Computed values

Within r²SCAN, BaSn4 [#191] is found to have an energy of formation of -0.3 eV/atom. Hf4RuPd [#123] was studied in anisotropic Eliashberg theory in PBEsol, where its superconducting temperature by anisotropic Eliashberg theory equals 0.5 K. Within r²SCAN+D4, BiSeI (bismuth selenoiodide) [#62] is found to have a volume of 34 Å³/atom. In experiments on BiSeI (Pnma), the volume is 32.34 Å³/atom (293 K, diffraction). Within PBEsol, NaPd2Si2 [#139] is found to have a net moment of 0.0 μB/atom. TlInSiS4 [I222] was studied in r²SCAN+rVV10, where its change of the mean refractive index with pressure equals 65.27 10⁻³ per GPa, its largest stress-optic coefficient equals 32.5 per TPa, its largest acousto-optic figure of merit for longitudinal sound equals 148.71 10⁻¹⁵ s³/kg and its largest Brillouin figure n⁷p²/ρv equals 2072.8 10⁻⁹ m² s/kg. Within HSE06, MgGa2Ge2O8 [P21/c] is found to have an energy of formation of -2.0 eV/atom. Within r²SCAN, Ca4Si9O19F6 [#3] (remark: without LO-TO splitting) is found to have a top optical phonon of 1247 cm-1. Within r²SCAN, NaLiO2 [P63/mmc] is found to have a volume of 10 Å³/atom. Ba3LaP3 [#161] was studied in r²SCAN+rVV10, averaged at 300 K, where its mean hole mass equals 0.59 mₑ. Within r²SCAN, averaged at 300 K, InCrF4 [#123] is found to have a mean hole mass of 3.46 mₑ. Within r²SCAN, BaCu2 [P6/mmm] is found to have a logarithmic mean energy of the phonons that couple in r2SCAN of 10.3 meV and a product of λ and the phonons' mean square energy in r2SCAN of 33 meV². Within r²SCAN, AgC4N3 (silver tricyanomethanide) [#43] is found to have an electronic permittivity by r2SCAN of 3.11. Rb2GeBr6 [Fm-3m] was studied in HSE06, where its calculated least direct gap equals 1.74 eV. Ga3Si5P2 [#160] was studied in r²SCAN, where its volume equals 21 Å³/atom. Within PBEsol, MgVFe4Si2 [#123] is found to have a volume of 11 Å³/atom. MgFe2Co2Si3 [#115] was studied in r²SCAN, where its volume equals 11 Å³/atom. Within AMSET in r²SCAN with spin-orbit coupling, AuCl [I41/amd] is found to have a mobility of electrons at 300 K by AMSET of 559 cm²/(V s), a peak power factor with electrons at 300 K by AMSET of 8.2 μW/(cm K²) and a Seebeck coefficient with 10¹⁹ electrons per cm³ at 300 K by AMSET of -143 μV/K. Within PBE, ZrCu4Sn [#216] is found to have an energy of formation of -0.1 eV/atom. Within r²SCAN, cubic rubidium cadmium trifluoride [#221] is found to have a volume of 17 Å³/atom. Within r²SCAN, Pd2SnTe6 [#164] is found to have a density of 7.44 g/cm³, an energy above competing phases of 20 meV/atom, a cohesive energy of 3.05 eV/atom and a states at Fermi level of 0.48 per eV per atom. ScRu2Al [Fm-3m] was studied in r²SCAN, where its volume equals 15 Å³/atom. Within PBEsol, from the optical spectrum, Mg2Ge (magnesium germanide) [#194] (wavelength: 633, thickness: 10) is found to have a plasma energy of the free electrons of 5.21 eV. Sr6Ni2ZnGe [#25] was studied in r²SCAN, where its largest atomic moment equals 0.04 μB, its magnetisation equals 0.01 T and its size of the spin polarisation at Fermi level equals 1 %. Mg3In5Al4C4 [#164] (wavelength: 633, thickness: 10) was studied in r²SCAN+rVV10, where its chroma C* equals 4, its share of sunlight that a flat surface absorbs equals 25 %, its share of daylight that a film 10 nm thick passes equals 17 % and its width of the hyperbolic range of photon energy equals 0.31 eV. Within r²SCAN, BaRh3Zn2 [P6/mmm] is found to have a volume of 18 Å³/atom. SbP (antimony phosphide) [#160] was studied in r²SCAN, where its share of sunlight that a flat surface absorbs equals 39 %, its plasmonic quality −ε1/ε2 at 633 nm equals 0.00, its reflectance at 633 nm equals 61 %, its transmittance of daylight through a film 10 nm thick equals 12 %, its contrast of the reflectance between polarisations at 633 nm equals 11 points and its mean ε2 of the transitions between bands from 800 to 2500 nm equals 42.4. Within r²SCAN with spin-orbit coupling, Nb2OsIrSn2 [#160] is found to have a mean spin splitting at the Fermi level in r2SCAN of 66 meV. Within r²SCAN+rVV10, AgGe2SbTe4 [#123] is found to have a width of the hyperbolic range of photon energy of 0.00 eV, a chroma C* of 2, a lightness L* of 91, a redness a* of -1, a yellowness b* of 2 and a least plasma energy over polarisations of 2.31 eV. Within r²SCAN, BiSbS3 [P21/m] (remark: without LO-TO splitting) is found to have a top optical phonon of 329 cm-1. Within r²SCAN, Y6Th9P16 [#166] is found to have a volume of 25 Å³/atom. Ca2PbF6 [#71] was studied in HSE06, of the electrons alone, at long wavelengths, where its birefringence equals 0.011 and its refractive index equals 1.563. NbPd2Pt [#139] was studied in r²SCAN, where its width of the hyperbolic range of photon energy equals 0.00 eV, its chroma C* equals 7, its lightness L* equals 80, its redness a* equals 2, its yellowness b* equals -6 and its least plasma energy over polarisations equals 3.80 eV.